Calculated properties

[HSE06] CI3La3O2 in #2: calculated minimum direct band gap = 1.68 eV
[PBE] Ba2NdBiO6 in P21/c (remark: 4f levels left out): calculated minimum direct band gap = 1.92 eV
[HSE06] PSi in #166: calculated minimum direct band gap = 2.72 eV; vs expt.: PSi (Cmc21): band gap = 1.71 eV
[HSE06] CrMnRbSe2 in #156: calculated minimum direct band gap = 0.42 eV
[r²SCAN] Cl2CsI2Re in #15: calculated minimum direct band gap = 2.01 eV
[HSE06] CsF5Tl4 in #82: calculated minimum direct band gap = 3.63 eV, mass per unit volume = 5.92 g/cm³, energy relative to competing phases = 56 meV per atom
[r²SCAN+U] FeF4 in I4/mmm: calculated minimum direct band gap = 1.65 eV
[HSE06] CuF5Sr in #15: calculated minimum direct band gap = 3.53 eV, mass per unit volume = 3.79 g/cm³
[r²SCAN] CuFe2NaSTe3 in #8: calculated minimum direct band gap = 0.54 eV
[HSE06] O6Ra2WZn in #166: calculated minimum direct band gap = 4.51 eV
[r²SCAN+rVV10] F4H2Mg in #12: calculated minimum direct band gap = 8.64 eV
[HSE06] AgAl4BS8 in #216: calculated minimum direct band gap = 0.86 eV